Computed values

Formula & Symmetry & Functional & Volume [Å³/atom] & observed \\
\hline
Bi$_{14}$Mo$_{5}$O$_{36}$ & No. 5 & HSE & 15 & - \\
Nb$_{3}$O$_{19}$P$_{3}$Ti$_{2}$ & No. 13 & r²SCAN & 12 & - \\
Pt$_{3}$S$_{8}$Se$_{6}$Ta$_{3}$W & No. 149 & r²SCAN & 22 & - \\
IrRe$_{3}$ & No. 194 & r²SCAN & 14 & - \\
BNaO$_{8}$Si$_{3}$ & No. 4 & r2SCAN+rVV10 & 12 & BNaO8Si3 (P-1): volume = 11.33 Å³/atom (diffraction) \\
BiBr$_{4}$Cu & No. 2 & r²SCAN & 31 & - \\
Nb3Au2TlC2 & P3m1 & r2SCAN+rVV10 & 15 & - \\
Ba6Ti4O13(O2) & Pmma & r2SCAN+rVV10 & 14 & - \\
B$_{10}$C$_{10}$Ir$_{5}$Li$_{14}$ & No. 166 & r2SCAN+D4 & 9 & - \\
HfNi$_{2}$Si$_{2}$ & No. 139 & r²SCAN & 13 & - \\
ZnGaAl2SiN5 & P21 & HSE & 11 & - \\
LiMg6Ni & I4/mmm & r²SCAN & 19 & - \\